DFT results

Q: What does r2SCAN give for the (100) face of monoclinic Ga₇Al₃ (space group C2/m, #12) (d_slab = 7.4 Å)?
A: The electronic DOS in a window of about ±0.2 eV centered on the Fermi energy is 0.367 states/eV per atom.

Q: What does r2SCAN give for a Nᵢ⁰ center in trigonal HfZr₂MoN₄ (space group P3m1, #156) (32 atoms per supercell, pure elements as reference)?
A: The defect formation energy is 1.79 eV.

Task: estimate the PBEsol result for Sc5Sb4Se (space group I4/m).
Answer: electronic DOS in a window of about ±0.4 eV centered on the Fermi energy 0.334 states/eV per atom

Task: estimate the HSE06 result for a V_Sc⁰ center in trigonal ScNiAl (space group P31m, #157) (periodic cell with 27 atoms).
Answer: electronic DOS in a window of about ±0.4 eV centered on the Fermi energy 0.505 states/eV per atom

Q: What does r2SCAN+rVV10 give for a Bi_Mo center (site 2 of 3) in orthorhombic Mo₂Se₃Te (space group Imm2, #44) (12.5% Bi doping)?
A: The calculated occupied-unoccupied gap is 0.000 eV.

Task: estimate the SevenNet-l3i5 (machine-learned potential) result for a Fᵢ⁰ center in monoclinic Ca₂OsInO₆ (space group P2₁/c, #14) (40 atoms per supercell, pure elements as reference) (remark: not the ground state).
Answer: defect formation energy -1.09 eV

Task: estimate the TPSS result for a neutral Be interstitial in BeCdSe2 (space group P-4m2) (32-atom cell, from the pure elements) (remark: doubtful: it includes the strain energy of another functional's geometry).
Answer: defect formation energy 2.42 eV

Q: What does r2SCAN give for scheelite-type CaMoO4 (space group I41/a)?
A: The calculated largest eigenvalue gap in the neighborhood of the Fermi level is 3.772 eV and the calculated occupied-unoccupied gap is 3.772 eV.
As measured, it has a band gap of 4.76 eV (single crystal, optical absorption edge).

Task: estimate the SCAN+rVV10 result for a Pb_Ag center in stannite-type Ag₂ZnSnS₄ (sublattice concentration 1/8) (remark: doubtful: it includes the strain energy of another functional's geometry).
Answer: substitution energy E_sub 0.89 eV

Q: What does SOGGA give for the (101̄0) face of rhombohedral Sc₄Rh₂AuCu (space group R3̄m, #166) (d_slab = 6.6 Å) (remark: doubtful: it includes the strain energy of another functional's geometry)?
A: The surface energy is 1.71 J/m².

Task: estimate the HSE06 result for the (100) face of tetragonal BaAuZn₂Si (space group I4mm, #107) (d_slab = 8.8 Å).
Answer: calculated band gap 0.00 eV

Q: What does HSE06 give for the (010) face of orthorhombic Ti₄FeNi (space group Cmmm, #65) (d_slab = 14.3 Å)?
A: The calculated band gap is 0.00 eV.